Calculated properties

With WC, we obtain for FeMn in #221 (under uniaxial strain of +3% in the [111] direction) a computed energy band gap of 0.00 eV.
With PET-OMat-S (machine-learned potential), we obtain for AgAu2Bi in #187 a cell volume per atom of 23.7 Å3/atom.
With SevenNet-0 (machine-learned potential), we obtain for Ti4CrFe2Cu in R3m a second-order elastic constant C44 of 35.49 GPa.
With GGA-PBE, we obtain for Li16N8Nb2O in #148 a hole eff. mass (directional harmonic avg.) of 2.931 m_e.
Calculations on SSeTeZn3 in #156 (+1.5% (0001) biaxial strain, out-of-plane dimension fixed) with GW (G₀W₀@PBE) yield a computed E_g^dir of 0.821 eV.
With PET-OMat-S (machine-learned potential), we obtain for BaFe2P2 in #139 (-3% equibiaxial strain in (100)) a cell volume per atom of 17.3 Å3/atom. As measured, unstrained BaFe2P2 (I4/mmm) has a volume of 18.35 Å³/atom (diffraction).
Calculations on Al3LuO6 in #146 with WC yield a hole eff. mass (directional harmonic avg.) of 2.363 m_e.
Calculations on Zr2N2O in P21/m with PBE0@PBE yield a computed E_g^dir of 3.342 eV.
With GGA-PBE, we obtain for C2PbTi4Zn in #187 a cell volume per atom of 14.9 Å3/atom.
With GGA-PBE, we obtain for F6LaLu in #10 (under uniaxial strain of +2.4% in the [010] direction) a computed E_g^dir of 6.508 eV.
Calculations on Pb2S2SnTe in #44 with LAK yield a hole eff. mass (directional harmonic avg.) of 0.100 m_e.
Calculations on CoGe3Pd2Ti3 in #38 (strained +0.75% in shear between [010] and [001]) with PET-OMat-S (machine-learned potential) yield an energy difference ΔE with respect to the unstrained lattice of 0.143 meV per atom and a shearing stress (τ) of 0.436 GPa.
Calculations on 21R-SiC in R3m (+1.5% uniaxial strain along [0001]) with PBE+D3(BJ) yield a computed E_g^dir of 2.942 eV. As measured, unstrained SiC (cubic, F-43m) has a smallest direct gap of 6.0 eV (300 K).
With PET-OMat-S (machine-learned potential), we obtain for Ca2TiMoO6 in I4/m a lowest zone-center optical phonon frequency (negative if imaginary) of -130.8 1/cm.
Calculations on IrRu4 in #164 (under uniaxial strain of -0.5% in the [0001] direction) with GGA-PBE yield a cell volume per atom of 13.9 Å3/atom.
With HSE, we obtain for Sb2Se2Te in #166 (+2% (0001) biaxial strain, out-of-plane dimension fixed) a computed energy band gap of 0.47 eV.